Within PET-OMat-S (machine-learned potential), a neutral S vacancy (next to 6 Pb) in MgPb3S4 in R-3m (32-atom cell, from the pure elements) is found to have a defect formation energy of 2.15 eV.
Within PBEsol, a neutral aluminum monovacancy (V_Al) (site 3 of 4) in triclinic Al4Ga4AsSb7 in P1 (32-atom cell, from the pure elements) (remark: doubtful) is found to have a defect formation energy of 2.14 eV.
trigonal Mo3TaTi2 in P3m1 was studied in SevenNet-l3i5 (machine-learned potential), where its elastic constant C44 equals 37.17 GPa, its Poisson's ratio (Hill average) equals 0.404, its longitudinal speed of sound in a polycrystal equals 5.054 km/s, its transverse speed of sound in a polycrystal equals 2.027 km/s and its elastic Debye temperature equals 269.3 K.
Ti substituting for V in AlVO4 in F-43m (12.5% Ti) was studied in r2SCAN, where its net spin moment of the cell equals 1 μB and its largest spin moment on one atom equals 0.168 μB.
The (10-10) surface of TaNbN2 in P-62m (10.3 Å film) was studied in r2SCAN+SOC (remark: doubtful: it includes the strain energy of another functional's geometry), where its surface energy equals 3.31 J/m2.
A neutral palladium monovacancy (V_Pd) (next to 2 Cu and 10 Pd) in cubic CuPd7 in Fm-3m (32-atom cell, Pd-rich) was studied in PET-OMAD-S (machine-learned potential), where its defect formation energy equals 1.46 eV.
tetragonal MoWSi2 in P4mm was studied in PET-OMat-S (machine-learned potential), where its bulk modulus equals 225 GPa.
Within r2SCAN+SOC, a two-dimensional crystal of rhombohedral TiZr3Te8 in R-3m (1 layer) (remark: doubtful) is found to have a density of states within about 0.2 eV of the Fermi level of 0.242 states/eV per atom.
The (100) surface of tetragonal Al4PAs2Sb in I-42m (8.6 Å film) was studied in SG4, where its surface energy equals 1.06 J/m2.
A neutral gallium monovacancy (V_Ga) (next to 2 P and 2 Sb) in monoclinic Al4Ga3P3Sb4 in Cm (42-atom cell, from the pure elements) was studied in PET-MAD-S 1.6 (machine-learned potential), where its defect formation energy equals 2.52 eV.
Within HSE06, sodium substituting for potassium (Na_K) in monoclinic KHO in P21/c (1 in 24) (remark: doubtful: the cells may differ in a second way, such as a distortion that only some of them made, so their differences needn't come from the stated change) is found to have a substitution energy of 0.24 eV.
A neutral strontium-on-barium antisite (Sr_Ba) in trigonal Ca4Sr2Ba in P3m1 (28-atom cell) was studied in r2SCAN, where its density of states within about 0.4 eV of the Fermi level equals 1.278 states/eV per atom.
Within vdW-DF-C09, neutral nitrogen in an interstitial position (N_i) in 1T-platinum diselenide in P-3m1 (27-atom cell, Se-rich) (remark: doubtful: it includes the strain energy of another functional's geometry) is found to have a defect formation energy of 2.70 eV.
A neutral antimony monovacancy (V_Sb) (next to 10 Ti) in monoclinic AuTi10Sb5 in C2 (32-atom cell) was studied in r2SCAN, where its density of states within about 0.4 eV of the Fermi level equals 0.935 states/eV per atom.
A neutral hafnium monovacancy (V_Hf) (8-fold site) in trigonal Hf5Si4 in P-31m (54-atom cell) was studied in r2SCAN, where its mean outward shift of the defect site's first shell of neighbours equals -0.006 Å and its largest shift of a host atom equals 0.178 Å.
trigonal CuSrLiF6 in P312 was studied in HSE06, where its lattice constant a equals 5.148 Å and its lattice constant c equals 5.204 Å.
Within HSE06, the (11-20) surface of rhombohedral MnSc2MgO6 in R-3 (10.5 Å film) is found to have a mean distance to the nearest neighbour of 1.923 Å, a distance between the film's outermost nuclei of 9.460 Å and a shortest distance between two atoms of 1.768 Å.
The (10-10) surface of trigonal NaKCsP in P-3m1 (4.5 Å film) was studied in PET-OMat-S (machine-learned potential), where its surface energy equals 0.21 J/m2.
Within AM05, cobalt substituting for manganese (Co_Mn) in L21 Fe2MnSi (1 in 8) is found to have a density of states within about 0.4 eV of the Fermi level of 0.936 states/eV per atom, a spin polarisation near the Fermi level of 61.61 %, a net spin moment of the cell of 23.01 μB and a largest spin moment on one atom of 2.385 μB.
Within r2SCAN, the (0001) surface of D024 ZrPd3 in P63/mmc (6.9 Å film) is found to have a work function of 4.73 eV.
The (10-10) surface of RhNiP in P-62m (5.1 Å film) was studied in PBEsol, where its surface energy equals 1.83 J/m2.
Within PET-OMat-S (machine-learned potential), bismuth substituting for tellurium (Bi_Te) (6-fold site) in orthorhombic ZnYCsTe3 in Cmcm (1 in 18) is found to have a substitution energy of 2.16 eV.
rhombohedral CuSiAsS in R3m was studied in LDA (remark: doubtful: it includes the strain energy of another functional's geometry), where its energy of formation equals -0.33 eV/atom.
Within PBEsol, a neutral Bi interstitial in CoCuSnBi in P3m1 (36-atom cell, from the pure elements) (remark: doubtful: the cell, or its vacuum, may be too small for this result) is found to have a defect formation energy of 2.34 eV.
The (001) surface of orthorhombic perovskite strontium stannate in Pnma (5.7 Å film) was studied in PBEsol, where its calculated band gap equals 2.09 eV. As measured, bulk SrSnO3 (Pnma) has a band gap of 4.1 eV.
The (100) surface of tetragonal AlZn2Sc2 in P4/mbm (6.7 Å film) was studied in PBEsol (remark: doubtful), where its density of states within about 0.2 eV of the Fermi level equals 0.965 states/eV per atom.
tetragonal ZnHg4S5 in I-4m2 was studied in PBEsol, where its elastic constant C44 equals 26.88 GPa, its Poisson's ratio (Hill average) equals 0.372, its longitudinal speed of sound in a polycrystal equals 3.528 km/s, its transverse speed of sound in a polycrystal equals 1.595 km/s and its elastic Debye temperature equals 185.4 K.
Within PET-OMAD-S (machine-learned potential), monoclinic Sn3Pb3S4TeSe in Cm is found to have a volume of 26.3 Å³/atom.
orthorhombic Zn4Ag in Immm was studied in PET-OMat-S (machine-learned potential), where its lowest optical phonon at the zone centre (negative if imaginary) equals 63.00 cm⁻¹.
Within LDA, a neutral zirconium monovacancy (V_Zr) (11-fold site) in trigonal Bi2SnZr6 in P31m (27-atom cell) is found to have a density of states within about 0.4 eV of the Fermi level of 0.650 states/eV per atom.
Within PBEsol, a (110)-oriented film of Na2KP (about 8 Å thick (on the ordered crystal's own axes)) is found to have an electron affinity of 2.97 eV.
A neutral arsenic monovacancy (V_As) (site 2 of 3) in rhombohedral Al6GaP4As3 in R3m (42-atom cell) was studied in HSE06, where its calculated widest gap near the Fermi level equals 0.938 eV, its calculated gap between filled and empty levels equals 0.000 eV and its largest spin moment on one atom equals 0.070 μB.